Formula & Space group & System & Theory & Remark & Result & lab value \\
\hline
Bi2C2K4O13Si2 & R-3m & - & HSE06 & - & calculated electronic band gap 5.1 eV & - \\
N2NiO6 & R-3 & - & r2SCAN+U+rVV10 & - & volume 11 Å3/atom & N2NiO6 (Pa-3): volume 10.85 Å³/atom (diffraction) \\
Li3AlTe3 & Cmc21 & - & r2SCAN+rVV10 & - & crystallographic density Dx 3.82 g/cm3; crystal binding energy relative to isolated atoms 3.23 eV atom⁻¹ & - \\
CuAl3PN5 & C2221 & (011) surface & r2SCAN+rVV10 & - & E_surf 2.5 J/m2 & - \\
Br16Cd3MgSb8Si2 & P3m1 & - & HSE06 & - & calculated minimum direct energy gap 1.41 eV & - \\
LaAc3O6 (lanthanum actinium oxide) & P-3m1 & (02-21) face & HSE06, as a correction to r2SCAN & - & HSE06 ionization potential of the most stable surface 5.51 eV; E_vac − EC (HSE06) 0.42 eV & - \\
intermetallic Fe3Ga2(001) surface & C2/m & - & r2SCAN & - & vacuum work function 4.6 eV & - \\
BC4PSi4 & R3m & - & r2SCAN & - & magnetic moment 0.0 Bohr magnetons per atom & - \\
Cu2Li2Rb2S2Se & I-4m2 & - & rev-vdW-DF2 & - & E_form -0.9 eV atom⁻¹ & - \\
Au4Ti11N8 (gold titanium nitride) & R-3m & - & PBEsol & - & volume 12 Å3/atom & - \\
S24Sc23Se24Tl & P1 & - & HSE06 & - & bandgap calculated with spin–orbit coupling (SOC) 1.34 eV & - \\
Ca23O48PoW7Zr & P-1 & - & r2SCANh & - & volume 13 Å3/atom & - \\
tetragonal β-Bi2O3 & - & - & r2SCAN & - & volume 17 Å3/atom & volume 16.88 Å³/atom (diffraction) \\
Al3CaO16Si5Tl & P-1 & - & r2SCAN+rVV10 & - & elastic shear modulus 35 GPa; elastic modulus (E) 90 GPa & - \\
bixbyite In2O3 & Ia-3 & - & r2SCAN+rVV10 & - & E_form -1.9 eV atom⁻¹ & formation enthalpy -221.3 kcal/mol, or -1.919 eV/atom (298 K) \\
In2Se3 (indium selenide) & P31m & - & r2SCAN+rVV10 & - & elastic shear modulus 13 GPa; elastic modulus (E) 34 GPa & - \\
Ti3W2O12 (titanium tungsten oxide) & C2/m & - & r2SCAN+U & - & elastic shear modulus 75 GPa; elastic modulus (E) 199 GPa & - \\
NiO5Te2 & C2/c & - & r2SCAN+U & - & magnetic moment 0.0 Bohr magnetons per atom & - \\
RuBO3 & R-3c & - & r2SCAN & - & maximum local magnetic moment 0.59 μ_B; magnetization 0.00 T; min(E_non-FM) − EFM -11 meV per magnetic atom & - \\
Al2LiN6TaW2(001) surface & Cmcm & - & r2SCAN & may be polar & E_surf 3.7 J/m2 & - \\
intermetallic LiTa4Os5(31-1) surface & C2/m & - & r2SCAN & - & vacuum work function 4.2 eV & - \\
Cs2Ge5La4Se7Y2 & P1 & - & PBEsol & - & E_form -1.3 eV atom⁻¹ & - \\
intermetallic Ti2TaIr3 & Pmma & - & r2SCAN & - & crystallographic density Dx 15.46 g/cm3; energy above the convex hull of competing phases 56 meV atom⁻¹; crystal binding energy relative to isolated atoms 7.26 eV atom⁻¹; density of states at the Fermi level 0.84 per eV per atom & - \\
Na4Ag2MnCl8 & C2/m & - & r2SCAN+rVV10 & - & crystallographic density Dx 3.19 g/cm3; energy above the convex hull of competing phases 10 meV atom⁻¹; crystal binding energy relative to isolated atoms 3.30 eV atom⁻¹ & - \\